Computed values

At the HSE06 hybrid DFT level, WNi (Cmcm) shows a computed electronic band gap of 0.0 eV. At the r2SCAN+rVV10 level, ZrSc5C3 (Cm) shows an E_f of -0.7 eV per atom. According to PET-OMat-S (machine-learned potential), YAgNiGe2 (I-4m2) has a VRH shear modulus G of 40.95 GPa, a Young's modulus (Voigt–Reuss–Hill average) of 108.4 GPa, a single-crystal elastic constant C11 of 141.2 GPa, a single-crystal elastic constant C12 of 73.01 GPa, a single-crystal elastic constant C13 of 83.30 GPa and a single-crystal elastic constant C33 of 166.6 GPa. According to HSE06 hybrid DFT, CdHgTe2 (R3m) has a computed lowest direct band-gap energy E_dir of 0.518 eV. At the DFT (PBEsol) level, ordered PbSe0.5Te0.5 (C2/m) shows an E_f of -0.4 eV per atom. According to mBEEF, Nb5Mo3 (P4/mmm) (at a pressure of 6 GPa) has a mean atomic volume of 16 Å³ per atom. Measurements on OsB2 (Pmmn) at ambient pressure find a volume of 9.14 Å³/atom (diffraction). At the rMS-RPBEl level, RuB2-type osmium diboride (at a pressure of 6 GPa) shows a mean atomic volume of 9 Å³ per atom. According to PBEsol+SOC, YTi2Mn3 (P4/mmm) (remark: doubtful) has a density of states N(E) averaged over approximately E_F ± 0.2 eV of 1.378 states/eV per atom, a max. atomic spin moment m_s of 2.855 μ_B and a maximum on-site orbital magnetic moment (absolute value) of 0.009 μ_B.